| compound | space group | case | experiment | functional | calculated direct gap E_g,dir [eV] |
|---|---|---|---|---|---|
| magnesium zinc oxide (Mg2ZnO3) | P-3m1 | -0.5% biaxial strain in the (11-20) plane | - | HSE06@PBE | 5.140 |
| zinc-blende InP | F-43m | - | band gap 1.35 eV (cubic (-43m)) | GW (G0W0@LDA) | 1.240 |
| scandium tantalum oxide (ScTaO4) | Cmc2_1 | at 3 GPa | - | PBEsol | 3.645 |
| SnSi4C5 | I-4m2 | -1.5% biaxial strain in the (001) plane | - | r²SCAN | 1.617 |
| In2Ga4Se3S3 | - | sheet, +1.5% uniaxial strain along a shortest lattice vector | - | HSE06@PBE | 2.833 |
| CdI2-type MgI2 | - | +1.2% biaxial strain in the (0001) plane | - | GW (G0W0@PBE) | 5.117 |
| MoSSe | P-6m2 | +1.6% biaxial strain in the (0001) plane, other dimensions held | - | GLLB-SC | 0.821 |
| CdTeMoO6 | P-42_1m | -1.2% biaxial strain in the (001) plane | unstrained CdTeMoO6 (tetragonal, P-421m): band gap 3.59 eV | LDA | 3.058 |
| 2H-WTe2 | P6_3/mmc | - | - | HSE06@PBE | 1.439 |
| magnesium cadmium telluride (MgCdTe2) | I-42d | +1% uniaxial strain along [001] | - | PBEsol | 1.487 |
| magnesium cadmium zinc oxide (MgCd2ZnO4) | Cm | -2.25% uniaxial strain along [100] | - | B3LYP | 2.297 |
| indium gallium phosphide (In3GaP4) | R3m | -0.8% biaxial strain in the (0001) plane | In0.75Ga0.25P (P63mc): band gap 1.6 eV (nanostructure, 10 K, photoluminescence assigned to band-to-band emission) | PBEsol+D3(BJ) | 0.687 |
| BaPb2C2O6F2 | R-3m | -1.5% biaxial strain in the (10-10) plane | - | rev-vdW-DF2 | 4.119 |
| hafnium tin selenide (HfSnSe4) | P-3m1 | - | - | GW (G0W0@PBE) | 1.510 |
| cubic perovskite SrTiO3 | - | - | smallest direct gap 3.85 eV (spectroscopic ellipsometry at room temperature) | PBEsol | 2.226 |
| hafnium zirconium oxide (HfZrO4) | Pmmn | +4.5% shear strain between [100] and [001] | - | HSE06@PBE | 6.298 |